beta-trigermanium tetranitride (space group P6<sub>3</sub>/m), starting from the P63/m structure by PBE => lowest optical phonon at the zone centre (negative if imaginary) 106.2 cm⁻¹, mean electronic relative permittivity 5.201, long-wavelength refractive index (mean over directions) 2.280 [measured: Ge3N4 (Fd-3m): refractive index 2.4 (Brillouin scattering combined with laser ultrasonics)]
hexagonal LiAuTe (space group P6<sub>3</sub>/mmc) by PBEsol => lowest optical phonon at the zone centre (negative if imaginary) -70.32 cm⁻¹
cubic Sn<sub>2</sub>Cu (space group Fm-3m) by PET-OMat-S (machine-learned potential) => lowest optical phonon at the zone centre (negative if imaginary) 99.33 cm⁻¹
TaWC2 (space group P4/mmm) by SevenNet-l3i5 (machine-learned potential) => lowest optical phonon at the zone centre (negative if imaginary) -76.70 cm⁻¹
In4Se3S (space group Pm-3m), +1.5% uniaxial strain along [111] by PBEsol => lowest optical phonon at the zone centre (negative if imaginary) 32.96 cm⁻¹
trigonal ordered Sn<sub>0.75</sub>Ge<sub>0.25</sub>SSe (space group P-3m1) by PET-OMAD-S+D3(BJ) (machine-learned potential) => lowest optical phonon at the zone centre (negative if imaginary) 23.67 cm⁻¹
tetragonal Mg<sub>2</sub>GaVP<sub>4</sub> (space group I-4) by r2SCAN => lowest optical phonon at the zone centre (negative if imaginary) 96.12 cm⁻¹
rhombohedral ordered In<sub>0.5</sub>Ga<sub>0.5</sub>P<sub>0.5</sub>As<sub>0.5</sub> (space group R3m), ε<sub>biax</sub> = +1% in the (0001) plane by PBEsol => lowest optical phonon at the zone centre (negative if imaginary) 53.32 cm⁻¹
monoclinic ordered GeSe<sub>0.8</sub>Te<sub>0.2</sub> (space group C2/m) by PET-OMat-S (machine-learned potential) => lowest optical phonon at the zone centre (negative if imaginary) -102.9 cm⁻¹
Na4HgAs2 (space group R-3m) by r2SCAN => lowest optical phonon at the zone centre (negative if imaginary) 31.90 cm⁻¹
tetragonal iridium(IV) oxide (IrO<sub>2</sub>) (space group P4<sub>2</sub>/mnm), ε<sub>biax</sub> = -1.5% in the (001) plane by PBEsol => lowest optical phonon at the zone centre (negative if imaginary) 159.4 cm⁻¹
monoclinic FeNiP (space group Pm) by PET-OMat-S (machine-learned potential) => lowest optical phonon at the zone centre (negative if imaginary) 93.73 cm⁻¹
FeSi-type cobalt monosilicide, -1% uniaxial deformation along [001] by PBE => lowest optical phonon at the zone centre (negative if imaginary) 189.9 cm⁻¹
InScN2 (space group P3m1), +1% uniaxial strain along [1-100] by PBEsol => lowest optical phonon at the zone centre (negative if imaginary) 122.4 cm⁻¹, mean electronic relative permittivity 6.976
rhombohedral ordered AlAs<sub>0.5</sub>Sb<sub>0.5</sub> (space group R3m), ε<sub>biax</sub> = +0.75% in the (0001) plane by PBE+D3 => lowest optical phonon at the zone centre (negative if imaginary) 60.87 cm⁻¹
orthorhombic Si<sub>5</sub>CGe<sub>4</sub> (space group Imm2), (001) biaxial strain, ε<sub>∥</sub> = +1.5%, ε<sub>⊥</sub> = 0 by PBEsol => lowest optical phonon at the zone centre (negative if imaginary) 72.14 cm⁻¹
tetragonal KLaZrO<sub>4</sub> (space group P4/nmm) by PBEsol => lowest optical phonon at the zone centre (negative if imaginary) 37.48 cm⁻¹
zircon-type bismuth vanadium tetraoxide by PBEsol => lowest optical phonon at the zone centre (negative if imaginary) 71.05 cm⁻¹, mean electronic relative permittivity 5.821, long-wavelength refractive index (mean over directions) 2.413, birefringence (extraordinary less ordinary index) 0.367 [measured: BiVO4 (phase not stated): refractive index 2.45 (single crystal, at 670 nm, mean refractive index)]
tetragonal Al<sub>2</sub>NP (space group P-4m2) by PET-OMAD-S (machine-learned potential) => lowest optical phonon at the zone centre (negative if imaginary) 211.8 cm⁻¹
PbSrSn2O6 (space group Fm-3m) by PBE => lowest optical phonon at the zone centre (negative if imaginary) -178.2 cm⁻¹
CdO (space group P42/mnm) by PBEsol => lowest optical phonon at the zone centre (negative if imaginary) 24.52 cm⁻¹
rhombohedral Sb<sub>2</sub>STe<sub>2</sub> (space group R3m) by PBE+D3(BJ) => lowest optical phonon at the zone centre (negative if imaginary) 51.95 cm⁻¹
hexagonal lanthanum sesquioxide, -0.75% uniaxial deformation along [1-100] by PBEsol => lowest optical phonon at the zone centre (negative if imaginary) 103.7 cm⁻¹
trigonal ordered Ga<sub>0.75</sub>Al<sub>0.25</sub>As (space group P3m1) by MACE-MPA-0+D3(BJ) (machine-learned potential) => lowest optical phonon at the zone centre (negative if imaginary) 50.17 cm⁻¹
tetragonal ordered Ge<sub>0.75</sub>Si<sub>0.25</sub> (space group P-4m2), +1% uniaxial deformation along [001] by rev-vdW-DF2 => lowest optical phonon at the zone centre (negative if imaginary) 82.93 cm⁻¹
cubic Sc<sub>2</sub>PdIn (space group F-43m) by MACE-MPA-0 (machine-learned potential) => lowest optical phonon at the zone centre (negative if imaginary) 107.5 cm⁻¹
trigonal Te (space group P3121), -1.5% uniaxial strain along [11-20] by PBE => lowest optical phonon at the zone centre (negative if imaginary) 77.48 cm⁻¹
tetragonal TaIrCo<sub>2</sub> (space group P4/mmm) by PET-OMat-S (machine-learned potential) => lowest optical phonon at the zone centre (negative if imaginary) 120.6 cm⁻¹
hexagonal VNbN<sub>2</sub> (space group P6<sub>3</sub>/mmc) by PET-OMat-S (machine-learned potential) => lowest optical phonon at the zone centre (negative if imaginary) 126.0 cm⁻¹
hexagonal Ta<sub>2</sub>CN (space group P-6m2), +1.2% uniaxial deformation along [0001] by SevenNet-0 (machine-learned potential) => lowest optical phonon at the zone centre (negative if imaginary) 85.53 cm⁻¹
cubic strontium disilicide, ε<sub>biax</sub> = -4.5% in the (111) plane by optB88-vdW => lowest optical phonon at the zone centre (negative if imaginary) 45.77 cm⁻¹
tetragonal Sr<sub>2</sub>ZrSnO<sub>6</sub> (space group I4/m) by MACE-MPA-0 (machine-learned potential) => lowest optical phonon at the zone centre (negative if imaginary) -80.54 cm⁻¹